HfTa2Fe in P4/mmm
functional: WC
DOS near E_F (about ±0.2 eV): 0.828 states/eV per atom
average Fermi velocity: 3.858 10⁵ m/s
spin polarization around the Fermi energy: 0.45 %
highest spin moment of any atom: 0.798 μ_B

Mo, P = 3 GPa
functional: LAK
DOS near E_F (about ±0.2 eV): 0.533 states/eV per atom
average Fermi velocity: 8.194 10⁵ m/s
free-carrier plasma energy averaged over all directions: 8.195 eV
direction-averaged resistivity scaling figure of merit (ρ_0λ): 6.788 10⁻¹⁶ Ω m²
lab value: Mo (Im-3m): product of resistivity and mean free path = 6.2 10⁻¹⁶ Ω m² (film, 295 K, by Fuchs' model, Fuchs-Sondheimer fit of resistivity against thickness); Mo (Im-3m) at ambient pressure: plasma energy = 5.78 eV (from infrared Drude fit, optical)

NbVSe₄ in Cmmm
functional: PBE
DOS near E_F (about ±0.2 eV): 0.721 states/eV per atom
spin polarization around the Fermi energy: 17.86 %
highest spin moment of any atom: 0.563 μ_B

Pb₃Si₅ in Amm2, under +3.6% shear between [001] and [010]
functional: r2SCAN
DOS near E_F (about ±0.2 eV): 0.177 states/eV per atom
strain energy: 3.289 meV atom⁻¹
σ_shear: 1.080 GPa